First-principles data

Task: estimate the SevenNet-0 (machine-learned potential) result for Cd1 Ce1 Cu1 O4 [I4mm, tetragonal] (uniaxial strain ε = +1.5% along [110]).
Answer: elastic strain energy 2.109 meV/atom and σ (uniaxial, tension positive) 3.519 GPa

Task: estimate the DFT-PBE result for tetragonal tungsten trioxide [P4/nmm, tetragonal] (sheared by +4.5% between the [001] and [110] axes).
Answer: nearest-neighbor distance averaged over all atoms 1.841 Å and longest W bond length in the first coordination shell 1.916 Å

Q: What does DFT-PBE give for ordered Mg0.5Zn0.5O [R-3m, rhombohedral]?
A: The energy per atom referenced to the C2/m structure is 2.68 meV/atom.

Task: estimate the DFT (LDA) result for Cd2 Mg1 Se6 Zn3 [P31m, trigonal] (uniaxial strain ε = +2.4% along [1-100]).
Answer: orientationally averaged effective hole mass (harmonic average) 0.259 m0, elastic strain energy 2.399 meV/atom and σ (uniaxial, tension positive) 1.330 GPa

Task: estimate the MACE-MPA-0 (machine-learned potential) result for Co1 Ni4 Si10 [C2/m, monoclinic] (+3% strain along the [010] axis, no transverse cell relaxation).
Answer: elastic strain energy 8.768 meV/atom and σ (uniaxial, tension positive) 6.697 GPa

Q: What does DFT-PBEsol give for palladium?
A: The volume is 14.6 Å³/atom.
As measured, it has a volume of 14.75 Å³/atom (diffraction).

Task: estimate the PET-OMat-S (machine-learned potential) result for Zn2SSe [P-4m2] (+1.2% uniaxial strain along [001]).
Answer: elastic strain energy 0.499 meV/atom and σ (uniaxial, tension positive) 0.623 GPa

Q: What does DFT-PBE give for Hf2 S8 Ti1 Zr1 [C222, orthorhombic] (uniaxial strain ε = +2% along [001])?
A: The volume is 23.3 Å³/atom.

Q: What does DFT-r2SCAN give for a nanosheet of Pd2 S2 Se1 Te1 (isotropic in-plane strain of +2%) (remark: doubtful: it includes the strain energy of another functional's geometry)?
A: The elastic strain energy is 13.27 meV/atom.

Q: What does DFT-r2SCAN give for Bi1 K1 O6 Ti2 [Fm-3m, cubic] (external pressure of 2 GPa) (remark: doubtful)?
A: The orientationally averaged effective hole mass (harmonic average) is 1.404 m0.

Task: estimate the AM05 result for Cr1 Hf1 Sb2 [P-3m1, trigonal] (remark: not the ground state).
Answer: magnetic moment per atom 0.69 μB/atom

Task: estimate the DFT (LDA) result for Fe1 Ga2 Te4 [P-42m, tetragonal].
Answer: density of electronic states g(E) within roughly 0.4 eV on either side of the Fermi level 0.507 states/eV per atom and maximum site-projected spin moment 2.861 μB

Q: What does DFT-PBEsol give for zincospiroffite (Zn2Te3O8)?
A: The unit-cell parameter a is 12.57 Å, the lattice parameter b is 5.209 Å, the lattice constant c is 11.68 Å, the volumetric mass density is 5.647 g/cc, the nearest-neighbor distance averaged over all atoms is 1.939 Å and the lattice parameter β (conventional cell) is 99.38 degrees.
Measurements on it find a = 12.681, b = 5.2, c = 11.786 Å (single crystal, single-crystal X-ray diffraction, on the paper's own axes).

Q: What does PET-OMat-S (machine-learned potential) give for La2 O5 Ti1 [Pnma, orthorhombic] (uniaxial strain ε = -3% along [100])?
A: The volume is 15.5 Å³/atom.
In experiments on unstrained La2 O5 Ti1 (Pnma), the volume is 15.47 Å³/atom (diffraction).

Q: What does DFT-r2SCAN give for Bi1 Na1 O6 Zr2 [R3, rhombohedral]?
A: The total (electronic + ionic) dielectric constant is 34.1.

Q: What does DFT (LDA) give for Ga1 In1 Se1 Te1 [R3m, rhombohedral] (remark: without LO-TO splitting)?
A: The ω_max(Γ) is 258 cm-1.

Task: estimate the PET-OMAD-S (machine-learned potential) result for BaSrO2 [P4/mmm] (at 12 GPa).
Answer: volume 16.9 Å³/atom

Q: What does DFT-PBE give for CsCl-type TiRu (external pressure of 2.5 GPa)?
A: The density of electronic states g(E) within roughly 0.2 eV on either side of the Fermi level is 0.257 states/eV per atom and the average Fermi velocity is 7.383 10⁵ m/s.

Q: What does DFT-PBE give for PdCo3Ge2Si2 [Pm]?
A: The volumetric mass density is 7.567 g/cc, the nearest-neighbor distance averaged over all atoms is 2.342 Å, the unit-cell parameter a is 5.399 Å, the lattice parameter b is 3.239 Å, the lattice constant c is 6.082 Å and the lattice parameter β (conventional cell) is 90.42 degrees.

Q: What does rev-vdW-DF2 give for germanium telluride [P6_3mc, hexagonal]?
A: The volume is 34.2 Å³/atom.
As measured, GeTe (Fm-3m) has a volume of 26.81 Å³/atom (diffraction).

Q: What does DFT-PBE give for PtFe [R-3m]?
A: The magnetic moment per atom is 1.58 μB/atom.
In experiments on PtFe (L1_0, P4/mmm), the saturation moment per atom is 1.7 μB (approximate value, magnetometry).

Q: What does DFT-PBE give for MnP-type iridium monosilicide [Pnma, orthorhombic] (sheared by +2.25% between the [100] and [010] axes)?
A: The calculated Eg is 0.00 eV.

Q: What does DFT-PBEsol give for Y3Sc2Ga3N8 [Cm]?
A: The calculated smallest valence-to-conduction band gap at the same k-point is 1.402 eV.

Q: What does DFT-r2SCAN give for cubic lead fluoride?
A: The calculated Eg is 4.93 eV.
As measured, PbF2 (Fm-3m) has a band gap of 5.0 eV (CaF2 type, approximate).

Task: estimate the DFT-PBEsol result for ordered MnTe0.5Se0.5 [P-6m2, hexagonal] (external pressure of 3 GPa).
Answer: volume 23.9 Å³/atom

Task: estimate the DFT-PBE result for C4 Ge2 Si5 Sn1 [P3m1, trigonal] (uniaxial strain ε = -0.5% along [1-100]).
Answer: volume 14.5 Å³/atom

Task: estimate the PET-MAD-S 1.6+D3(BJ) (machine-learned potential) result for 3R-MoSe2 [R3m] (-3% biaxial strain in the (0001) plane) (remark: without LO-TO splitting).
Answer: ω_max(Γ) 365 cm-1
Experimentally, MoSe2 (2H, P63/mmc) has a highest zone-centre phonon of 353 cm⁻¹ (few layers, film, 2 layers, 300 K, confocal Raman).

Q: What does PET-OMat-S (machine-learned potential) give for Cu5 Ni1 Sn2 [Pmm2, orthorhombic] (uniaxial strain ε = -1.2% along [001])?
A: The elastic strain energy is 0.476 meV/atom and the σ (uniaxial, tension positive) is -0.883 GPa.

Q: What does PET-MAD-S 1.6 (machine-learned potential) give for Ag1 Cu3 Ti4 [Amm2, orthorhombic] ((001) biaxial strain, ε = +1%)?
A: The elastic strain energy is 1.411 meV/atom and the mean in-plane stress σ∥ (positive = tensile) is 1.519 GPa.

Task: estimate the DFT-PBE result for Si4 Ta1 W1 [Cmmm, orthorhombic].
Answer: volumetric mass density 9.303 g/cc, nearest-neighbor distance averaged over all atoms 2.663 Å, unit-cell parameter a 4.608 Å, lattice parameter b 8.021 Å, lattice constant c 4.609 Å and avg. NN distance at the Ta site (10 neighbors) 2.665 Å

Task: estimate the SCAN result for Mo1 N2 Nb1 [P-3m1, trigonal] (external pressure of 5 GPa).
Answer: density of electronic states g(E) within roughly 0.2 eV on either side of the Fermi level 0.385 states/eV per atom and average Fermi velocity 6.256 10⁵ m/s

Task: estimate the DFT-PBEsol result for SnGe2S3 [Cm] (remark: doubtful: it relaxed to a cell whose proportions differ from the given one's by over 8%).
Answer: compression modulus 43 GPa